rutile SnO2, (001) plane strained biaxially by -2%
functional: PBEsol
G_VRH: 88.81 GPa
Young's modulus E in the Hill approximation: 234.7 GPa
single-crystal elastic constant C11: 257.0 GPa
single-crystal elastic constant C12: 199.9 GPa
single-crystal elastic constant C13: 167.1 GPa
experimental value: unstrained SnO2 (P42/mnm): Young's modulus 263 GPa (298 K), C12 177 GPa (single crystal, ultrasonic pulse superposition); unstrained SnO2 (cassiterite (rutile structure), P42/mnm): C11 261.7 GPa (298 K), C13 155.5 GPa (298 K); unstrained SnO2 (rutile, P42/mnm): shear modulus 101.8 GPa

Mg2PI (R-3m)
functional: PET-OMat-S+D3(BJ) (machine-learned potential)
G_VRH: 29.67 GPa
Young's modulus E in the Hill approximation: 73.83 GPa
single-crystal elastic constant C11: 116.0 GPa
single-crystal elastic constant C12: 28.53 GPa
single-crystal elastic constant C13: 19.78 GPa
single-crystal elastic constant C33: 75.87 GPa